Calculations on GeSiO4 in I-4 (under biaxial strain of +1.5% in the (001) plane) with LDA yield an energy difference ΔE with respect to the unstrained lattice of 0.693 meV per atom and an average in-plane stress (σxx + σyy)/2 (tensile > 0) of 0.527 GPa.

As measured, unstrained CoF2 (P42/mnm) has a volume of 11.68 Å³/atom (diffraction). With PBEsol+U, we obtain for cobalt(II) fluoride in P4_2/mnm (under biaxial strain of -3.6% in the (001) plane) an atomic volume of 11.2 Å3/atom.